A 2D form of CoBrCl was studied in HSEsol, where its magnetic moment equals 1.00 μ_B/atom.
CrPtTe₄ (#10) (at 2 GPa) was studied in rev-vdW-DF2, where its magnetic moment equals 0.45 μ_B/atom.
Within revPBE, rock-salt MnS (at 12 GPa) (remark: not the ground state) is found to have a magnetic moment of 2.09 μ_B/atom.
ilmenite-type MnSnO₃ (+1.5% equibiaxial strain in (0001)) was studied in mBJ, where its magnetic moment equals 0.00 μ_B/atom.
Co₂NiPtGe₂Si₂ (#25) was studied in r2SCAN+rVV10, where its magnetic moment equals 0.13 μ_B/atom.
As measured, unstrained Ni3Fe (Cu3Au type, Pm-3m) has a saturation moment per atom of 1.2 μB (0 K, ordered state). Within PBE, Ni₃Fe (#59) (+3% equibiaxial strain in (001)) is found to have a magnetic moment of 1.17 μ_B/atom.
MnFe₂Co (#12) was studied in LDA (VWN), where its magnetic moment equals 1.97 μ_B/atom.
CoF2 (P42/mnm) was studied in r2SCAN (remark: not the ground state), where its magnetic moment equals 1.00 μ_B/atom.
SnReSe₄ (#10) was studied in rev-vdW-DF2 (remark: doubtful: the run may have ended in a false, metastable or unconverged electronic or spin state), where its magnetic moment equals 0.13 μ_B/atom.
LaTi2NbO7 (Cmcm) was studied in optB88-vdW, where its magnetic moment equals 0.16 μ_B/atom.
A 2D form of MnTiO₂Br₂ was studied in HSEsol, where its magnetic moment equals 0.83 μ_B/atom.
Within LDA (VWN), a sheet of Fe2PCl (-0.5% uniaxial strain along a shortest lattice vector) (remark: doubtful: the cells may differ in a second way, such as a distortion that only some of them made, so their differences needn't come from the stated change) is found to have a magnetic moment of 1.03 μ_B/atom.
Measurements on unstrained NaFeO2 (R-3m) find a saturation moment per atom of 1.25 μB (in a saturating field, pulsed-field magnetization to 25 T). NaFeO₂ (#12) (+1.6% equibiaxial strain in (100)) was studied in r2SCAN, where its magnetic moment equals 0.00 μ_B/atom.
MnFeCo₆ (#123) was studied in PBE (remark: doubtful), where its magnetic moment equals 1.72 μ_B/atom.
Sr₂RhO₄ (#139) was studied in PBEsol, where its magnetic moment equals 0.13 μ_B/atom.
Nd₂V₂O₇ (#227) (-1.5% equibiaxial strain in (001)) was studied in PBEsol, where its magnetic moment equals 0.73 μ_B/atom.
Within PBEsol, L12 NiPt3 (Pm-3m) (remark: doubtful) is found to have a magnetic moment of 0.32 μ_B/atom.
Within PBEsol, Fe₃WSb₄ (#10) is found to have a magnetic moment of 0.37 μ_B/atom.
FePtPdNi (#47) (-3.6% equibiaxial strain in (001)) was studied in PBEsol, where its magnetic moment equals 1.18 μ_B/atom.
Bi₂FeAlO₆ (#146) (strained +3.38% in shear between [0001] and [112̄0]) was studied in PBEsol, where its magnetic moment equals 0.50 μ_B/atom.
As measured, GdRh2 (Fd-3m) has a saturation moment per atom of 2.343 μB (magnetisation in fields up to 50 kOe). Within r2SCAN, GdRh₂ (#227) is found to have a magnetic moment of 2.35 μ_B/atom.
TiVCl₆ (#162) (-1.6% [0001] uniaxial strain) was studied in vdW-DF-cx, where its magnetic moment equals 0.23 μ_B/atom.
RbK2Cr8O17 (Cm) was studied in r2SCAN, where its magnetic moment equals 0.61 μ_B/atom.
Within PBEsol, MnFe₂Ni₉ (#123) is found to have a magnetic moment of 1.20 μ_B/atom.